When the (110) surface plane of ZnAu4Mg3 in P4/mmm, no. 123 (9.2 Å thick film) is calculated with rev-vdW-DF2 (remark: doubtful: it includes the strain energy of another functional's geometry), the specific surface energy is 1.01 J m-2.
When the (110) surface plane of Ga2IrSc in Cmcm, no. 63 (3.8 Å thick film) is calculated with r2SCAN+rVV10, the work function is 3.93 eV.
We ran PET-OMat-S (machine-learned potential) on the (100) surface plane of NiRuLaAs2 in P4/nmm, no. 129 (6.4 Å thick film) and found that its specific surface energy is 1.15 J m-2.
We ran DFT-HSE06 on the (100) surface of Ca2Pd2Cu in Fdd2 (9.6 Å film) and found that its calculated bandgap is 0.00 eV.
We ran DFT-HSE06 on the (10-10) surface plane of CrAuTe2 in R-3m, no. 166 (6.8 Å thick film) and found that its density of states N(E) averaged over approximately E_F ± 0.2 eV is 0.210 states/eV per atom, its spin polarization near the Fermi level is 56.68 % and its largest atomic spin magnetic moment is 3.800 μ_B.
We ran DFT-r2SCAN on Sb(Ge) in Ir2Mg4GeSi in P-6m2, no. 187 (site fraction 1/4) and found that its density of states N(E) averaged over approximately E_F ± 0.4 eV is 0.212 states/eV per atom.
We ran DFT-HSE06 on PdSe2 in Pa-3 and found that its cell volume per atom is 19.9 A^3/atom. When PdSe2 (Pbca) is measured, the volume is 21.20 Å³/atom (diffraction).
We ran r2SCAN+SOC on Hf(Cu)^{0} in ZnCu4Hf in F-43m, no. 216 (pure-element reservoirs, 24-atom supercell) (remark: doubtful: it includes the strain energy of another functional's geometry) and found that its defect formation energy is 2.42 eV.